Calculations on Mn2Fe3 (Fmmm) (+1.2% uniaxial strain along [010]) with PET-OMat-S (machine-learned potential) yield an energy relative to the unstrained cell of 1.051 meV/atom and a uniaxial stress, positive in tension of 2.503 GPa.

Calculations on AuTe2I (Pmma) (-3% biaxial (001) strain at constant perpendicular cell length) with PBE yield an energy relative to the unstrained cell of 15.06 meV/atom and a mean in-plane stress, positive in tension of -2.698 GPa.

Experimentally, SrRuO3 (Pnma) has a volume of 12.08 Å³/atom (diffraction). Calculations on cubic SrRuO3 (Pm-3m) with PBEsol yield a volume of 12 Å³/atom.

With PET-OMAD-S (machine-learned potential), we obtain for Sn3PtS7Se (R3m) a lowest optical phonon at the zone centre (negative if imaginary) of 55.31 cm⁻¹.

Calculations on ordered Mg0.5Cd0.5S0.5Se0.5 (R3m) with HSE06@PBE yield a calculated band gap of 2.6 eV.

Calculations on AlN (P63/mmc) (started as P63/mmc) with RPBE yield an energy relative to the wurtzite structure of 719.5 meV/atom.

With PBEsol, we obtain for RuPd2NiGe2 (P-4m2) ((001)-plane biaxial strain: +0.5%) a strain normal to the (001) plane of -0.537 %.

Calculations on Mo2N (R-3m) ([0001]–[1-100] shear strain: +1.12%) with PBEsol yield a mean distance to the nearest neighbour of 2.121 Å, a shortest distance from N to its first shell of neighbours of 2.121 Å and a longest distance from N to its first shell of neighbours of 2.127 Å.

With MACE-MPA-0 (machine-learned potential), we obtain for ordered MgSn0.5Ge0.5O3 (R3) (remark: without LO-TO splitting) a highest zone-center phonon of 634 cm-1.

With MACE-MPA-0 (machine-learned potential), we obtain for AgP2VSe6 (C2) (remark: doubtful: it includes the strain energy of another functional's geometry) a formation energy of -0.3 eV/atom.

Calculations on RbO3Br (R3m) (on the lattice of CsO3Br) with HSE06 yield a calculated smallest direct gap of 5.590 eV.

With PET-OMAD-S (machine-learned potential), we obtain for Nb2TiRe (P2/m) ((001)-plane biaxial strain: -2.4%) a lowest optical phonon at the zone centre (negative if imaginary) of 143.9 cm⁻¹.

With LDA, we obtain for MgBi2TiO6 (R3) ((0001)-plane biaxial strain: -0.8%) a strain normal to the (0001) plane of 0.629 %.

Calculations on ordered CuIn0.5Al0.5Se2 (P-3m1) (+2.25% [11-20] uniaxial strain) with PBE yield a lattice constant a of 3.950 Å, a lattice constant c of 14.72 Å, a density of 4.808 g/cm³, a mean distance to the nearest neighbour of 2.373 Å, a shortest distance from Al to its first shell of neighbours of 2.607 Å and a longest distance from Al to its first shell of neighbours of 2.661 Å.

With PBEsol, we obtain for RuAl2 (I4/mmm) (at 10 gigapascals) a lowest optical phonon at the zone centre (negative if imaginary) of 282.3 cm⁻¹.

Calculations on ordered Ta0.5Nb0.5WS4 (P-6m2) with GFN1-xTB (tight binding) yield a lowest optical phonon at the zone centre (negative if imaginary) of 10.36 cm⁻¹.

With PBE, we obtain for Cu7Al2Ga2 (P-6m2) (+3% [1-100] uniaxial strain) a density of states within about 0.4 eV of the Fermi level of 0.229 states/eV per atom, an energy relative to the unstrained cell of 5.329 meV/atom and a uniaxial stress, positive in tension of 3.833 GPa.

Calculations on NbO2 (I41/amd) (-1.5% biaxial strain in the (110) plane) with PET-OMAD-S (machine-learned potential) yield an energy relative to the unstrained cell of 4.146 meV/atom and a mean in-plane stress, positive in tension of -3.822 GPa.

Calculations on a sheet of HfSn3Se6S2 (+1.5% biaxial strain in its plane) with PBEsol yield a mean distance to the nearest neighbour of 2.654 Å, a height between the outermost atoms of 3.180 Å, a shortest distance from Sn to its first shell of neighbours of 2.629 Å and a longest distance from Sn to its first shell of neighbours of 2.719 Å.

With r²SCAN, we obtain for a 2D form of ordered GeS0.5Se0.5 (in-plane strain: +1.2%, biaxial) a calculated band gap of 1.4 eV.

Calculations on MgCd2ZnO4 (Pm) (+3% uniaxial strain along [001], other dimensions held) with PBEsol yield a hole mass (harmonic mean over directions) of 0.325 m_e and a uniaxial stress, positive in tension of 5.443 GPa.

When unstrained Si3N4 (beta, P63/m) is measured, the highest zone-centre phonon is 1045 cm⁻¹ (ceramic, 300 K, micro-Raman). With PBEsol, we obtain for willemite-II Si3N4 (I-43d) ((110)-plane biaxial strain: -4.5%) (remark: without LO-TO splitting) a highest zone-center phonon of 1030 cm-1.

With PBE+D3(BJ), we obtain for P2Se3 (P21/c) a calculated smallest direct gap of 0.944 eV.

Calculations on HfFeGe (P-62m) (-3% biaxial (10-10) strain at constant perpendicular cell length) with PET-MAD-S 1.6 (machine-learned potential) yield an energy relative to the unstrained cell of 36.62 meV/atom and a mean in-plane stress, positive in tension of -14.07 GPa.

Calculations on a 2D form of SrBrI with PBEsol yield a mean distance to the nearest neighbour of 3.117 Å, a height between the outermost atoms of 3.341 Å, a lattice constant a of 4.617 Å and a mean distance from the Sr site to its 6 nearest neighbours of 3.150 Å.

With WC, we obtain for ordered Si0.5Sn0.5 (Fm-3m) a density of states within about 0.2 eV of the Fermi level of 0.522 states/eV per atom and a mean Fermi velocity of 13.09 10⁵ m/s.

Calculations on CuAg3Cl4 (P-43m) with PBE yield a formation energy of -0.5 eV/atom.

Calculations on Ru2Ni (P-3m1) with PBEsol yield a formation energy of 0.2 eV/atom.

Calculations on ordered Ba0.75Sr0.25CoO3 (Pm) (↑↓↑↓ spin stacking of (001) planes) with PBE yield a magnetic moment of 0.0 μB/atom.

With r²SCAN, we obtain for Sn2Si3CGe4 (Imm2) ((001)-plane biaxial strain: +1%) a longest distance from C to its first shell of neighbours of 2.319 Å and a strain normal to the (001) plane of -0.794 %.

With MACE-MPA-0 (machine-learned potential), we obtain for Sr2TiSnO6 (I4/m) ((001)-plane biaxial strain: -2.4%) an energy relative to the unstrained cell of 13.33 meV/atom and a mean in-plane stress, positive in tension of -7.108 GPa.

Calculations on HfZrNbS6 (P3m1) with PBE+D3(BJ) yield a lattice constant a of 3.520 Å, a lattice constant c of 17.17 Å, a density of 5.002 g/cm³, a mean distance to the nearest neighbour of 2.520 Å, a shortest distance from S to its first shell of neighbours of 2.505 Å and a longest distance from S to its first shell of neighbours of 2.536 Å.